HSE06 predicts that ordered Ba0.25Ca0.75S (space group Cmmm) has a calculated minimum direct band gap of 3.244 eV.

r²SCAN+rVV10 predicts that 2H-tantalum(IV) sulfide (+2.4% [1-100] uniaxial strain) has an atomic volume of 19.6 Å^3/atom. In the lab, unstrained TaS2 (P63/mmc) shows a volume of 19.18 Å³/atom (diffraction).

r²SCAN+D3(BJ) predicts that MgGa2Te4 (space group I422) (at p = 4 GPa) has a DOS within ~0.2 eV of E_F of 0.050 states/eV per atom.

PBEsol predicts that MoMnAs (space group P-43m) (+1.5% uniaxial strain along [110]) has a DOS within ~0.4 eV of E_F of 0.475 states/eV per atom, an elastic strain energy of 2.005 meV atom⁻¹ and an axial stress under uniaxial loading (tensile positive) of 2.864 GPa.

PBEsol+SOC gives YMnC (space group P42/mmc) (remark: not the ground state) a DOS within ~0.2 eV of E_F of 0.883 states/eV per atom, a highest spin magnetic moment among all atomic sites of 2.554 Bohr magnetons and a largest absolute orbital contribution to an atom's magnetic moment of 0.014 Bohr magnetons.

AM05 predicts that Pd3CuSn2Sb6 (space group R-3) has a DOS within ~0.4 eV of E_F of 0.491 states/eV per atom.

MACE-MPA-0 (machine-learned potential) predicts that Nb3Mo2Ru (space group Cmmm) has an atomic volume of 16.6 Å^3/atom.

HSE06 gives rhombohedral LN (space group R3c) a cell length a of 5.130 Å, a c-axis length of 13.83 Å, a crystallographic density D_x of 4.673 g/cc, a ⟨d_NN⟩ of 1.906 Å, a minimum first-shell distance around Li of 2.061 Å and a longest Li bond length in the first coordination shell of 2.236 Å. Measurements on it find a = 5.15, c = 13.864 Å (single crystal, congruent composition, Li/Nb = 0.944) and a density of 4.64 g/cm³ (298 K).

MEAM (force field) gives Pd3Al (space group Fm-3m) a softest optical mode frequency at q = 0 (negative if unstable) of 200.7 cm^-1.

LDA gives TiV2Cu (space group P4mm) a calculated band gap of 0.00 eV.

rVV10 predicts that LiH4PCO3 (space group P21/c) (+2.4% uniaxial strain along [010]) (remark: doubtful) has a directionally averaged hole effective mass (harmonic mean) of 3.949 m₀.

TM predicts that MgTaPd2 (space group Cmmm) (same cell size and shape as MgZrPd2) has a DOS within ~0.2 eV of E_F of 0.745 states/eV per atom.